First-principles data

RhCo5 in Pmm2, No. 25 by MACE-MPA-0 (machine-learned potential) -> G_Hill 96.73 GPa, Young's modulus (Voigt–Reuss–Hill average) 251.0 GPa
MgBeO2 in P3m1 by SevenNet-0 (machine-learned potential) -> frequency of the lowest Γ-point optical mode (negative values denote imaginary frequencies) 210.2 cm^-1
ordered Zr0.75Hf0.25O2 in P4/mmm, No. 123 by HSE06@PBE -> computed band gap Eg 5.37 eV
SiO2 (silicon(IV) oxide) in Pna2_1, No. 33, -3% uniaxial deformation along [001] by DFT-PBE -> lattice parameter a 5.161 angstrom, lattice parameter b 7.120 angstrom, lattice constant c 4.944 angstrom, crystal density 2.197 g/cc, average nearest-neighbor distance ⟨dNN⟩ 1.625 angstrom, shortest O–neighbor distance in the first coordination shell 1.625 angstrom [experiment: unstrained SiO2 (amorphous, fused quartz glass): density = 2.2 g/cm³ (293 K)]
SnGaCuAg5 in Pmm2, No. 25, external pressure of 2.5 GPa by DFT-PBE -> cell volume per atom 17.2 A^3/atom
Pb2ZrTiO6 (lead zirconate titanate 50/50) in P4mm, No. 99, -2% uniaxial deformation along [110] by SCAN -> directionally averaged hole effective mass (harmonic mean) 0.526 m_e, strain energy 2.705 meV/atom, uniaxial tensile stress (negative in compression) -3.366 GPa
InGaPSb in P3m1, +0.8% biaxial strain in the (0001) plane by WC -> computed band gap Eg 0.00 eV
Hg3PbSeTe3 in P4/mmm, No. 123 by MACE-MPA-0 (machine-learned potential) -> cell volume per atom 30.1 A^3/atom
alpha-GeTe in R3m, at 3 GPa by DFT-r2SCAN -> computed band gap Eg 0.37 eV [experiment: GeTe (distorted rock salt, R3m) at ambient pressure: band gap = 0.6 eV]
W3Hf3Sb2 in R32, No. 155 by DFT-PBE -> near-Fermi-level density of states (DOS, window half-width ≈ 0.2 eV) 0.438 states/eV per atom
ScTaO4 in P21 by DFT-PBE -> cell volume per atom 11.2 A^3/atom
NbSSe in P-6m2 by GFN1-xTB (tight binding) -> near-Fermi-level density of states (DOS, window half-width ≈ 0.4 eV) 1.052 states/eV per atom
Cd3ZnLi4As4 in P-43m, No. 215 by DFT-PBE -> lattice parameter a 6.248 angstrom, crystal density 4.969 g/cc, average nearest-neighbor distance ⟨dNN⟩ 2.672 angstrom, shortest Zn–neighbor distance in the first coordination shell 2.603 angstrom, longest Zn bond length in the first coordination shell 2.603 angstrom
NbN (niobium(III) nitride) in P6_3mc, No. 186 by DFT-PBE -> near-Fermi-level density of states (DOS, window half-width ≈ 0.2 eV) 0.291 states/eV per atom, mean magnitude of the group velocity on the Fermi surface 3.116 10⁵ m/s
Mg4SiGe in P4/mmm by SevenNet-l3i5 (machine-learned potential) -> ΔHf -0.19 eV per atom
TeO3 in R-3c by DFT-PBE -> cell volume per atom 12.2 A^3/atom [experiment: volume = 11.35 Å³/atom (diffraction)]